Formula & Space group & Theory & Bulk modulus B [GPa] & measured \\
\hline
ordered Si₀.₅Ge₀.₁Sn₀.₄ & R3m & PET-OMat-S (machine-learned potential) & 55 & - \\
BaSc₂HfO₆ & Pmc2₁ & MACE-MPA-0 (machine-learned potential) & 146 & - \\
ordered In₀.₂₅Ga₀.₇₅P₀.₅Sb₀.₅ & Cm & GGA-PBEsol & 61 & - \\
Ga2In2As3Sb & Pmm2 & PET-OMAD-S (machine-learned potential) & 54 & - \\
antiperovskite Ca₃SnO & Pm3̄m & TPSS & 56 & - \\
GaAlSe₃ & Cc & GGA-PBE & 28 & - \\
ordered PbSe₀.₅S₀.₅ & P4/mmm & PET-OMAD-S (machine-learned potential) & 50 & - \\
Sc₂YInO₆ & R3 & SevenNet-l3i5 (machine-learned potential) & 152 & - \\
ordered Hf₀.₂₅Zr₀.₇₅Se₂ & P3̄m1 & PBE+D3(BJ) & 36 & - \\
cubic perovskite CaTiO₃ & - & DFT-LDA & 206 & CaTiO3 (Pnma): bulk modulus 175 GPa (ultrasonic interferometry) \\
Li₃Al₂GaO₆ & C2/m & GGA-PBE & 135 & - \\
Sb4Se3STe2 & Pm & PET-OMat-S+D3(BJ) (machine-learned potential) & 32 & - \\